Calculated properties

Compound	Space group	Case	Theory	Result	observed
Ta<sub>2</sub>Ti<sub>2</sub>CN<sub>3</sub>	Pmm2	lattice parameters set to Hf<sub>2</sub>Ti<sub>2</sub>CN<sub>3</sub> values	GGA-PBE	mean distance to the nearest neighbour 2.187 Å; mean distance from the Ta site to its 6 nearest neighbours 2.233 Å	-
ordered Ge<sub>0.4</sub>Si<sub>0.6</sub>	Cm	under biaxial strain of -3% in the (010) plane, other dimensions fixed	GGA-PBEsol	mean in-plane stress, positive in tension -7.162 GPa	-
ordered Si<sub>0.25</sub>Ge<sub>0.75</sub>O<sub>2</sub>	C2	(010) biaxial strain, ε = -1.6%	GLLB-SC	hole mass (harmonic mean over directions) 3.006 m_e	-
3C-SiC	F-43m	-	MACE-MPA-0 (machine-learned potential)	volume 11 Å³ per atom	volume 10.35 Å³/atom (diffraction)
Sn2BiTaO6	R-3	-	MACE-MPA-0 (machine-learned potential)	volume 16 Å³ per atom	-
Pb<sub>2</sub>TiNbO<sub>6</sub>	P4/mmm	under uniaxial strain of -3% in the [110] direction	MACE-MPA-0 (machine-learned potential)	volume 13 Å³ per atom	-
wurtzite SiGe	P63mc	+3.6% biaxial strain in the (0001) plane	MACE-MPA-0 (machine-learned potential)	lowest optical phonon at the zone centre (negative if imaginary) 91.01 cm⁻¹	-
MoAl12	Im-3	-1% uniaxial strain along [111]	GGA-PBEsol	volume 16 Å³ per atom	-
MgGeN<sub>2</sub>	P-6m2	-	PET-OMat-S (machine-learned potential)	volume 11 Å³ per atom	-
ZrWTe<sub>8</sub>	P422	-	PET-OMat-S (machine-learned potential)	lowest optical phonon at the zone centre (negative if imaginary) 63.89 cm⁻¹	-
VMoO<sub>5</sub>	P4/n	under biaxial strain of +2.4% in the (001) plane, other dimensions fixed	rev-vdW-DF2	magnetic moment 0.1 μB per atom	-
GeO<sub>2</sub>	P4<sub>1</sub>2<sub>1</sub>2	6 GPa	DFT-LDA	volume 11 Å³ per atom	GeO2 (P42/mnm) at ambient pressure: volume 9.26 Å³/atom (diffraction)
Ga2PSb	Cm	on the lattice of In2PSb	DFT-LDA	mean distance to the nearest neighbour 2.554 Å; mean distance from the Ga site to its first shell of neighbours 2.791 Å	-
Mn2CrCP	Cmcm	-	GGA-PBE	volume 11 Å³ per atom	-
Sc<sub>2</sub>Y<sub>2</sub>AlN<sub>5</sub>	R3m	-	GGA-PBEsol	density 5.115 g/cm³; mean distance to the nearest neighbour 2.252 Å; lattice constant a 3.232 Å; lattice constant c 39.28 Å; mean distance from the Y site to its 6 nearest neighbours 2.357 Å	-
Ga<sub>5</sub>BN<sub>4</sub>P<sub>2</sub>	P3m1	lattice parameters set to Ga<sub>5</sub>BN<sub>4</sub>As<sub>2</sub> values	optB88-vdW	density of states within about 0.4 eV of the Fermi level 0.054 states/eV per atom	-